First-principles data

| compound | space group | case | method | computed band gap [eV] | expt. |
|---|---|---|---|---|---|
| KCdP | P4/nmm | - | DFT-HSE06 | 1.30 | - |
| cuprite (cuprous oxide) | - | - | GW (G₀W₀@PBE) | 1.25 | band gap 2.0 eV (0 K) |
| Zn2Na | Fd-3m | - | DFT (LDA) | 0.00 | - |
| zinc telluride (ZnTe) | F-43m | -1.5% isotropic strain within the (001) plane | DFT-HSE06 | 2.30 | unstrained ZnTe (F-43m): band gap 2.26 eV (298 K) |
| ZnMgO2 | P4/mmm | +1.6% isotropic strain within the (110) plane | DFT (LDA) | 1.44 | Mg0.5Zn0.5O (alloy): band gap 4.5 eV (film, metastable solid solution) |
| B1 lanthanum phosphide | - | +1.5% strain along [001], no Poisson relaxation | LDA (VWN) | 0.00 | - |
| rutile zinc fluoride | P42/mnm | - | DFT-PBE | 3.47 | band gap 7.0 eV |
| RhAgCu2 | P4/mmm | - | DFT-PBEsol | 0.00 | - |
| zinc-blende SiGe | F-43m | - | DFT-PBEsol | 0.46 | Si0.5Ge0.5 (alloy, amorphous): optical gap 1.45 eV (film, hydrogenated a-Si,Ge:H, about 50 at.% Ge, glow discharge, Tauc plot) |
| Cd2STe | P-4m2 | -0.75% isotropic strain within the (001) plane | DFT-r2SCAN | 0.93 | - |
| silicon carbide (SiC) | Cmmm | sheared by +4.5% between the [010] and [100] axes | TPSS | 0.00 | unstrained SiC (phase not stated): band gap 2.3 eV (298 K, one of two polymorphs) |
| beta-LiAl | Fd-3m | at 15 GPa | RPBE | 0.00 | LiAl (NaTl type, Fd-3m) at ambient pressure: band gap 0 eV (metallic, no gap) |
| MgHgS2 | P-4m2 | - | PBE0 | 2.85 | - |
| AlGa2BN4 | P-42m | +0.75% isotropic strain within the (001) plane | r2SCAN+D4 | 3.34 | - |
| rock-salt lanthanum monotelluride | Fm-3m | ε_biax = -4.5% in the (111) plane, all other strains zero | DFT-PBEsol | 0.00 | unstrained LaTe (NaCl type, Fm-3m): band gap 0 eV (a metal, no gap) |
| AlGa2P2Sb | I-4m2 | - | GW (G₀W₀@PBEsol) | 1.18 | - |
| zinc-blende GaP | F-43m | - | GW (G₀W₀@PBE) | 2.19 | band gap 2.2 eV (p-type) |
| calcium metatantalate (CaTa2O6) | P-31m | - | HSE06@PBE | 6.05 | CaTa2O6 (phase not stated): band gap 4.0 eV |
| NbAlC | R3m | - | r2SCAN+SOC | 0.00 | - |
| GaInPAs | P3m1 | - | HSE03 | 0.98 | - |
| 2H-aluminum phosphide | - | - | HSE06@PBE | 2.67 | AlP (phase not stated): band gap 2.45 eV (approximate) |
| rock-salt calcium telluride | Fm-3m | P = 1.5 GPa | HSE06@PBE | 2.21 | CaTe (Fm-3m) at ambient pressure: optical gap 4.1 eV |
| rock-salt strontium oxide | Fm-3m | P = 3 GPa | PBE0@PBE | 5.74 | SrO (rocksalt, Fm-3m) at ambient pressure: band gap 6.1 eV (powder, O K-edge XES and XAS) |
| β-lead fluoride | - | - | HSEsol | 5.64 | band gap 5.0 eV (cubic) |